DFT results

Q: What does PBEsol give for cubic Co3InN (cobalt indium nitride) (space group Pm-3m)?
A: The density is 9.310 g/cm³, the mean distance to the nearest neighbour is 2.053 Å, the lattice constant a is 3.792 Å and the mean distance from the In site to its 12 nearest neighbours is 2.681 Å.
Experiment gives Co3InN (Pm-3m) a = 3.854 Å (powder diffraction).